DFT results

formula; symmetry; system; functional; remark; result; experiment
IrNbTaTi; No. 216; ε_biax = -1.5% in the (001) plane; MS1; -; volume 16 Å³/atom; -
A15 Mo3Pt; Pm-3n; -; PBEsol; -; "shear modulus (Hill average) 93.70 GPa; Young's modulus (Hill average) 253.9 GPa; elastic constant C11 532.1 GPa; elastic constant C12 171.4 GPa; elastic constant C44 58.49 GPa; Poisson's ratio (Hill average) 0.355"; -
NiPd2Ge4; No. 166; -; PBEsol; -; "density of states within about 0.2 eV of the Fermi level 0.390 states/eV per atom; shear modulus (Hill average) 36.40 GPa; Young's modulus (Hill average) 99.83 GPa; elastic constant C11 162.3 GPa; elastic constant C12 115.3 GPa; elastic constant C13 95.96 GPa"; -
L12 Pd3Pt; -; -; WC; -; energy of formation 0.0 eV/atom; -
Mg6NPBi2; No. 225; -; r²SCAN; -; volume 20 Å³/atom; -
HgAgPSe4; No. 7; -; HSE06; -; calculated smallest direct gap 1.915 eV; -
Bi2In6Ca3Sb; No. 12; -; r²SCAN; -; "density of states within about 0.4 eV of the Fermi level 0.406 states/eV per atom; energy of mixing from CaIn2Bi and CaIn2Sb in the P4/mmm structure 0.386 meV/atom"; -
V3WC4; No. 25; -; TM; -; density of states within about 0.2 eV of the Fermi level 0.946 states/eV per atom; -
Au2BaP4; No. 70; ε_biax = +1% in the (010) plane; evGW0@r2SCAN; doubtful: the k-points may have missed a band edge, or a crossing of bands; calculated band gap 0.8 eV; -
Al3CuRu2; No. 156; -; PBEsol; -; "elastic constant C33 347.9 GPa; elastic constant C44 74.96 GPa; Drude plasma energy (mean over directions) 3.421 eV; Drude plasma energy (in the basal plane) 4.104 eV; Drude plasma energy (along c) 1.193 eV; resistivity times mean free path, ρλ (mean over directions) 16.33 10⁻¹⁶ Ω m²"; -
In4BAs5; No. 44; -; PBEsol; without LO-TO splitting; top optical phonon 590 cm-1; -
β-Sn; -; under uniaxial strain of +1.5% in the [110] direction; r²SCAN; -; phonon-limited resistivity at 300 K 11 μΩ cm; unstrained Sn (I41/amd): resistivity = 10.9 μΩ cm (293 K)
Ta2O5; No. 59; ε_biax = -2% in the (001) plane; TM; -; volume 14 Å³/atom; unstrained Ta2O5 (Pmmm): volume = 12.73 Å³/atom (diffraction)
CeTeCl; No. 129; -; rMS-RPBEl; -; energy of formation -1.7 eV/atom; -
Zr2TiS6; C2/m; -; LDA; -; volume 20 Å³/atom; -
TaRhO4; No. 109; -; r²SCAN; -; calculated smallest direct gap 1.359 eV; -
Sr2LiNS; No. 123; -; PET-OMat-S (machine-learned potential); without LO-TO splitting; top optical phonon 570 cm-1; -
Ga2InAg3O6; No. 12; -; r²SCAN; -; "density 7.237 g/cm³; mean distance to the nearest neighbour 2.043 Å; lattice constant a 5.346 Å; lattice constant b 9.262 Å; lattice constant c 6.495 Å; β of the conventional cell 105.9 °"; -
InLiS2; No. 166; -; r²SCAN; -; mean electron mass 0.48 m_e; -
In3B2As4Sb; No. 160; -; PBEsol; -; energy of formation 0.3 eV/atom; -
TiAg4Te3S; No. 8; -; PBEsol; -; volume 26 Å³/atom; -
InFe3; No. 221; -; MACE-MPA-0 (machine-learned potential); -; volume 14 Å³/atom; -
zinc-blende AlP; F-43m; +3.6% uniaxial strain along [111]; LC-ωPBE; -; calculated smallest direct gap 8.525 eV; unstrained AlP (zincblende, F-43m): smallest direct gap = 3.62 eV (300 K, excitonic gap, photoluminescence)
SnZrTe; No. 129; -; PET-OMAD-S (machine-learned potential); -; bulk modulus 88 GPa; -
Au2Nb3; No. 139; under uniaxial strain of +1.5% in the [100] direction; r²SCAN; -; lowest optical phonon at the zone centre (negative if imaginary) 88.95 cm⁻¹; -
BaMgTe2; R-3m; -; LDA; -; mean electron mass 0.33 m_e; -
MgGeF4; No. 38; -; r²SCAN; without LO-TO splitting; top optical phonon 430 cm-1; -
K2H2S; No. 139; -; HSE06; -; energy of formation -0.7 eV/atom; -
MgAgLiSiSe3Te; No. 1; -; HSE06; -; calculated band gap 2.2 eV; -
AgP2; No. 14; ε_biax = -1% in the (100) plane; rev-vdW-DF2; -; calculated smallest direct gap 0.587 eV; -
Zn2MgSr; No. 38; -; WC; -; energy of formation -0.1 eV/atom; -
Si7C; No. 115; -; mBEEF; -; density of states within about 0.2 eV of the Fermi level 0.021 states/eV per atom; -